DFT results

1. nitrogen-deficient layered hexagonal Al₀.₇₅Sc₀.₂₅N (no buckling allowed) with Mg at a cation fraction of 12.5% compensated by vacancies at 4.17% of the nitrogen positions, no applied stress, one SQS realization with cell contents Al₃₀Sc₁₂Mg₆N₄₆: LDA (remark: not checked against measurements) unit-cell dimension a 3.412 Å, c lattice parameter 4.225 Å
2. ZB Ga₀.₇₅Sc₀.₂₅N containing 16.7% indium (cation basis), no applied stress, one SQS realization with cell contents Ga₂₈Sc₁₂In₈N₄₈: r2SCAN+rVV10 (remark: not checked against measurements) unit-cell dimension a 4.663 Å
3. polar orthorhombic (Pca21) HfO₂, (111)-oriented film, -1% biaxial strain: PBEsol (remark: not checked against measurements) unit-cell dimension a 5.205 Å, lattice parameter b 4.999 Å, c lattice parameter 5.025 Å
4. zinc blende AlN with Dy on 16.7% of the cation sites, stress-free, one quasi-random Al40Dy8N48 cell: r2SCAN+rVV10 (remark: not checked against measurements) unit-cell dimension a 4.509 Å
5. ZrSiTe (P4/nmm): r2SCAN (remark: without dispersion, so weakly bound layers or chains may lie too far apart) length of lattice vector a 3.685 Å, unit-cell parameter c 10.261 Å [expt.: a = 3.7, c = 9.51 Å]
6. layered hexagonal (held flat) GaN with compensating vacancies on 4.17% of the cation sites and compensating vacancies on 4.17% of the N sites, stress-free, Ga46N46 cell: LDA unit-cell dimension a 3.287 Å, c lattice parameter 4.657 Å
7. wurtzite GaN alloyed with Dy at 8.33% of the cation sites, no applied stress, one SQS realization with cell contents Ga₄₄Dy₄N₄₈: LDA (remark: not checked against measurements) unit-cell dimension a 3.205 Å, c lattice parameter 5.176 Å
8. sphalerite-type AlN with Be and Hf occupying 4.17% and 4.17% of the cation sublattice, respectively, no applied stress, one SQS realization with cell contents Al₄₄Be₂Hf₂N₄₈: r2SCAN (remark: not checked against measurements) unit-cell dimension a 4.382 Å
9. r-TiO₂ (rutile phase), (101) film at -0.5% biaxial strain, space group P21/c, the ideal rutile cell's axes: r2SCAN+rVV10 (remark: not checked against measurements) length of lattice vector a 4.573 Å, b 4.561 Å, unit cell parameter c 2.954 Å, formula-unit volume 30.80 Å³, greatest deviation of any interaxial angle from 90° 0.5 degrees
10. ZB AlN containing 41.7% lutetium (cation basis), no applied stress, one SQS realization with cell contents Al₂₈Lu₂₀N₄₈: LDA (remark: not checked against measurements) unit-cell dimension a 4.626 Å
11. wurtzite AlN alloyed with Gd at 8.33% of the cation sites, film orientation (0001), +2% biaxial strain, Al₄₄Gd₄N₄₈ simulation cell, one quasi-random structure: PBEsol (remark: not checked against measurements) unit-cell dimension a 3.240 Å, c lattice parameter 4.962 Å
12. ScAg2In (Fm-3m): PBEsol length of lattice vector a 6.678 Å [expt.: a = 6.72 Å (diffraction)]
13. wurtzite GaN alloyed with Lu at 8.33% of the cation sites, film orientation (0001), -1% biaxial strain, Ga₄₄Lu₄N₄₈ simulation cell, one quasi-random structure: r2SCAN (remark: not checked against measurements) unit-cell dimension a 3.196 Å, c lattice parameter 5.248 Å
14. r-TiO₂ (rutile phase), I4̄ phase, (001) film at 50% of the coherency strain on MoO₂, ideal rutile frame with a ≤ b: r2SCAN+rVV10 (remark: not checked against measurements) length of lattice vector a 4.716 Å, b 4.716 Å, unit cell parameter c 2.910 Å, formula-unit volume 32.36 Å³
15. wurtzite AlN alloyed with Lu at 8.33% of the cation sites, film orientation (0001), -1% biaxial strain, Al₄₄Lu₄N₄₈ simulation cell, one quasi-random structure: r2SCAN (remark: not checked against measurements) unit-cell dimension a 3.129 Å, c lattice parameter 5.051 Å
16. TiO₂ (anatase, 8 f.u. cell, 6 Hf in place of Ti), single stress-free SQS cell, C2/m, axes as in undistorted anatase, a ≤ b: PBEsol (remark: not checked against measurements) length of lattice vector a 3.929 Å, b 3.931 Å, unit cell parameter c 10.318 Å, formula-unit volume 39.83 Å³, greatest deviation of any interaxial angle from 90° 0.2 degrees
17. B-substituted polar orthorhombic ZrO₂ with B on 12.5% of cation sites and 3.12% of the O sites vacant to compensate it, no applied stress, one SQS realization with cell contents Zr₂₈B₄O₆₂: LDA (remark: not checked against measurements; the polar phase is strongly distorted) unit-cell dimension a 5.185 Å, lattice parameter b 5.072 Å, c lattice parameter 4.982 Å
18. magnesium and silicon co-doped AlN, hexagonal BN-like polymorph with planarity enforced, 4.17% and 4.17% of cation sites respectively, no applied stress, one SQS realization with cell contents Al₄₄Mg₂Si₂N₄₈: r2SCAN (remark: not checked against measurements) unit-cell dimension a 3.295 Å, c lattice parameter 4.141 Å
19. ZrO₂ in the polar orthorhombic Pca2_1 structure with Y replacing 12.5% and Ti replacing 6.25% of the cations, charge-balanced by vacancies on 3.12% of the O sites, no applied stress, one SQS realization with cell contents Zr₂₆Y₄Ti₂O₆₂: r2SCAN+rVV10 (remark: not checked against measurements; the polar phase is strongly distorted) unit-cell dimension a 5.228 Å, lattice parameter b 5.106 Å, c lattice parameter 5.112 Å
20. magnesium-doped ZnO, rocksalt phase, doping level 75% of cation sites, no applied stress, one SQS realization with cell contents Mg₃₆Zn₁₂O₄₈: PBEsol (remark: not checked against measurements) unit-cell dimension a 4.228 Å
21. LiMg₂Ga (Fm3̄m): RPBE length of lattice vector a 6.761 Å [expt.: a = 6.569 Å (diffraction)]
22. wurtzite ZnS alloyed with Ca at 16.7% of the cation sites, no applied stress, one SQS realization with cell contents Zn₄₀Ca₈S₄₈: LDA (remark: not checked against measurements) unit-cell dimension a 3.860 Å, c lattice parameter 6.175 Å
23. wurtzite Al0.75Sc0.25N with Y on 8.33% of the cation sites, (0001) film at +3% biaxial strain, one quasi-random Al32Sc12Y4N48 cell: PBEsol (remark: not checked against measurements) unit-cell dimension a 3.388 Å, c lattice parameter 4.800 Å
24. rock salt Al0.67Sc0.33N with Ti on 12.5% of the cation sites and compensating vacancies on 4.17% of the cation sites, stress-free, one quasi-random Al24Sc16Ti6N48 cell: LDA (remark: not checked against measurements) unit-cell dimension a 4.200 Å
25. polar orthorhombic (Pca21) ZrO₂, (101)-oriented film, +3% biaxial strain: r2SCAN+rVV10 (remark: not checked against measurements) unit-cell dimension a 5.294 Å, lattice parameter b 5.213 Å, c lattice parameter 5.093 Å
26. polar o-HfO₂ co-doped with cation-site Nb (3.12%) and anion-site N (1.56%), no applied stress, one SQS realization with cell contents Hf₃₁NbO₆₃N: r2SCAN+rVV10 (remark: not checked against measurements) unit-cell dimension a 5.231 Å, lattice parameter b 5.013 Å, c lattice parameter 5.043 Å
27. In-substituted Al₀.₆₇Sc₀.₃₃N in the layered hexagonal phase, kept flat, with In at 4.17% cation-site occupancy, no applied stress, one SQS realization with cell contents Al₃₀Sc₁₆In₂N₄₈: PBEsol (remark: not checked against measurements) unit-cell dimension a 3.451 Å, c lattice parameter 4.304 Å
28. wurtzite GaN alloyed with Er at 50% of the cation sites, no applied stress, one SQS realization with cell contents Ga₂₄Er₂₄N₄₈: LDA (remark: not checked against measurements) unit-cell dimension a 3.486 Å, c lattice parameter 5.173 Å
29. Y-substituted polar orthorhombic Hf₀.₅Zr₀.₅O₂ with Y on 12.5% of cation sites and 3.12% of the O sites vacant to compensate it, film orientation (111), -2% biaxial strain, Hf₁₄Zr₁₄Y₄O₆₂ simulation cell, one quasi-random structure: r2SCAN+rVV10 (remark: not checked against measurements) unit-cell dimension a 5.207 Å, lattice parameter b 5.054 Å, c lattice parameter 5.112 Å
30. rutile TiO2, (101) film strained 50% of the way to the lattice of WO2, space group P1, the ideal rutile cell's axes: LDA (remark: not checked against measurements) length of lattice vector a 4.572 Å, b 4.706 Å, unit cell parameter c 2.902 Å, formula-unit volume 31.20 Å³, greatest deviation of any interaxial angle from 90° 1.9 degrees
31. wurtzite AlN with Y on 16.7% of the cation sites, (0001) film at -2% biaxial strain, one quasi-random Al40Y8N48 cell: r2SCAN+rVV10 (remark: not checked against measurements) unit-cell dimension a 3.159 Å, c lattice parameter 5.156 Å
32. hexagonal close-packed Zr: PBEsol length of lattice vector a 3.185 Å, unit-cell parameter c 5.117 Å [expt.: a = 3.235 Å (X-ray diffraction)]